DFT results

When PuSi₃ [No. 123] is calculated with HSE06, the calculated electronic band gap is 0.00 eV. We ran PET-OMat-S (machine-learned potential) on K₄Ag₃AuZr₂S₈ [No. 5] (uniaxially strained by +1.6% along [001]) and found that its volume is 27.4 Å3/atom. When W₃Si₂ [No. 127] (+2% biaxial strain in (001), no Poisson relaxation) is calculated with r2SCAN, the mean NN distance is 2.564 Å, the shortest W–X distance (X in the first shell) is 2.564 Å and the largest W–ligand distance in the first coordination shell is 2.608 Å. When MAX-phase Zr₂InN is calculated with PBEsol, the electronic density of states near the Fermi level (within about 0.2 eV) is 0.398 states/eV per atom. We ran r2SCAN on LuCrRh₆ [No. 123] and found that its calculated electronic band gap is 0.00 eV. When C₆Al₂Cl₁₀N₂S₄ [No. 2] (at a pressure of 1 GPa) is calculated with rVV10 (remark: without LO-TO splitting), the highest phonon wavenumber at q = 0 (without LO–TO splitting) is 1498 cm-1. When C₂H₁₈CdN₂O₁₂S₂ [No. 2] (at a pressure of 1 GPa) is calculated with rVV10 (remark: doubtful: the cell isn't fully relaxed), the volume is 8.8 Å3/atom. In experiments on C2H18CdN2O12S2 (P-1) at ambient pressure, the volume is 9.09 Å³/atom (293 K, diffraction). When Nb₆ZnBi₂ [No. 189] is calculated with r2SCAN, the volume is 19.6 Å3/atom. When Al₂B₃As₃Sb₂ [No. 44] (uniaxially strained by +2% along [010]) is calculated with HSE06, the calculated electronic band gap is 0.00 eV. When K₂CaMnV₂O₈ [No. 164] is calculated with PBEsol, the magnetic moment is 0.36 μB/atom. When Sc₄InY₂As₇ [No. 166] (at a pressure of 4.5 GPa) is calculated with r2SCAN, the electronic density of states near the Fermi level (within about 0.4 eV) is 0.149 states/eV per atom. When Fe2Ni7 [P-62m] is calculated with PBEsol, the magnetic moment is 1.05 μB/atom. We ran r2SCAN on MnRh2In [P4/mmm] (+1% biaxial strain in the (001) plane) and found that its electronic density of states near the Fermi level (within about 0.2 eV) is 0.390 states/eV per atom, its ⟨vF⟩ is 4.581 10⁵ m/s, its spin polarization P close to the Fermi level is 35.71 %, its largest single-site spin moment (m_max) is 4.071 μ_B, its strain energy is 2.220 meV/atom and its half-trace of the in-plane stress tensor (compression negative) is 2.340 GPa. When C₄H₁₂F₄O₂Se₂Sn₂ [No. 2] (at a pressure of 0.5 GPa) is calculated with r2SCAN+D3(BJ), the lattice constant a is 5.601 Å, the length of lattice vector b is 7.503 Å, the lattice constant c is 7.760 Å, the ρ is 3.164 g/cm^3, the mean NN distance is 1.408 Å and the shortest O–X distance (X in the first shell) is 1.715 Å. When SrCaN4 [C2] is calculated with vdW-DF3-opt1, the volume is 13.7 Å3/atom. We ran r2SCAN on Hf3SSeTe4 [P3m1] and found that its electronic density of states near the Fermi level (within about 0.2 eV) is 0.143 states/eV per atom.